SrMgSe2 (R3m) | TASK | hole effective mass (harmonic mean over directions): 0.512 m0
Li2CdSnTe4 (No. 82) | PBEsol | ΔE_f: -0.51 eV atom⁻¹
LuAlWO6 (No. 149), at the lattice parameters of LaAlWO6 | HISS | theoretical minimum direct energy gap: 5.332 eV
L21 TaCo2Al, (001) biaxial strain, ε = -1.5% | PBEsol (remark: without LO-TO splitting) | highest-frequency Γ mode without LO–TO splitting: 337 cm⁻¹
anatase (titanium dioxide) | r2SCAN (remark: doubtful: two programs disagree under PBEsol) | 300 K lattice thermal conductivity (LTC) transverse to the c axis: 11.80 W/m-K | orientation-averaged phonon thermal conductivity at room temperature for isotopically pure material: 10.28 W/m-K [experimental value: TiO2 (I41/amd): thermal conductivity = 13.9 W/(m K) (film, 345 nm, in the basal plane, 295 K, beam-offset time-domain thermoreflectance)]
Tl2ZrF6 (No. 164), +3% biaxial strain parallel to (0001), zero out-of-plane strain | r2SCAN | ΔE vs. the undeformed cell: 6.140 meV atom⁻¹ | mean in-plane stress (negative in compression): 1.709 GPa
Ca3MgSe4 (No. 215) | evGW0@r2SCAN | theoretical E_gap: 4.52 eV
BeCd3Se4 (No. 121) | vdW-DF3-opt2 | electron effective mass m*: 0.09 m0
selenium (No. 152), strained +2.25% in shear between [11-20] and [0001] | r2SCAN+D3(BJ) | wavenumber of the lowest-lying optical phonon at the Brillouin zone centre (negative if imaginary): 106.9 cm⁻¹
delafossite silver aluminate (No. 166), +1% biaxial strain parallel to (0001), zero out-of-plane strain | LAK | ΔE vs. the undeformed cell: 2.435 meV atom⁻¹ | mean in-plane stress (negative in compression): 3.748 GPa
lithium antimonide (No. 225) | N12-SX | theoretical E_gap: 0.88 eV [experimental value: band gap = 1.25 eV (β)]
ordered Sn0.5Si0.5O2 (No. 65), -4.5% biaxial strain parallel to (001), zero out-of-plane strain | r2SCAN | ΔE vs. the undeformed cell: 85.25 meV atom⁻¹ | mean in-plane stress (negative in compression): -33.68 GPa
ordered CdS0.75Se0.25 (No. 139), -2% [100] uniaxial strain | PBEsol | near-Fermi-level density of states (DOS, window half-width ≈ 0.2 eV): 0.133 states/eV per atom | ΔE vs. the undeformed cell: 3.029 meV atom⁻¹ | uniaxial tensile stress (negative in compression): -2.458 GPa
Mg2Pt4Ag2B (No. 139) | vdW-DF2 | cell volume per atom: 17.0 Å3/atom
ordered Ta0.5Nb0.5As2 (No. 8), +3% [001] uniaxial strain | PBEsol | ΔE vs. the undeformed cell: 11.79 meV atom⁻¹ | uniaxial tensile stress (negative in compression): 7.004 GPa
wurtzite aluminum phosphide (No. 186), +1.6% biaxial strain parallel to (0001), zero out-of-plane strain | PBEsol | theoretical minimum direct energy gap: 2.084 eV [experimental value: unstrained AlP (zincblende, F-43m): smallest direct gap = 3.62 eV (300 K, excitonic gap, photoluminescence)]
YAgAs (No. 194), at the lattice parameters of YPdAs | HSE06 | near-Fermi-level density of states (DOS, window half-width ≈ 0.2 eV): 0.506 states/eV per atom
CdHg2Zn3Te6 (Pmm2) | r2SCAN | hole effective mass (harmonic mean over directions): 0.145 m0
Ti6Ga2C (No. 123), +2% strain along [001], no Poisson relaxation | rMS-RPBEl | theoretical E_gap: 0.00 eV
ordered GaAs0.8Sb0.2 (No. 44), at the lattice parameters of Al5As4Sb | r2SCAN (remark: without LO-TO splitting) | highest-frequency Γ mode without LO–TO splitting: 261 cm⁻¹
Ta2Nb2Mn (Fmmm) | HSE06 | near-Fermi-level density of states (DOS, window half-width ≈ 0.4 eV): 0.690 states/eV per atom
kiddcreekite (Cu6SnWS8) | PBEsol | cell volume per atom: 19.2 Å3/atom
MgGa2Ge (P4/mmm) | HSE06 | near-Fermi-level density of states (DOS, window half-width ≈ 0.2 eV): 0.347 states/eV per atom
ordered Cd0.75Hg0.25S0.5Se0.5 (No. 160) | LDA | cell volume per atom: 25.9 Å3/atom
ordered Hf0.25Zr0.75Ta0.5Nb0.5Ge (No. 5) | SevenNet-l3i5 (machine-learned potential) | polycrystalline shear wave velocity: 2.319 km s⁻¹ | Debye temperature Θ_D from the average sound velocity: 292.1 K
Sc2Rh2Zn (No. 71) | HSE06 | theoretical E_gap: 0.00 eV
KRbZrClI3Br2 (P1) | PBE0 | bulk modulus B: 6 GPa
Ba2LaSbO6 (No. 225) | r2SCAN+SOC | theoretical minimum direct energy gap: 4.981 eV
PdZn2 (No. 225) | LDA | cell volume per atom: 16.1 Å3/atom
ScPdP (No. 189) | PBEsol | wavenumber of the lowest-lying optical phonon at the Brillouin zone centre (negative if imaginary): 93.39 cm⁻¹
SrMg2AsP (P3m1), 1 + 1 superlattice | SOGGA | polycrystalline shear wave velocity: 3.424 km s⁻¹ | Debye temperature Θ_D from the average sound velocity: 393.2 K
BiAsSe3 (No. 160), under 3 GPa pressure | rVV10 | cell volume per atom: 25.4 Å3/atom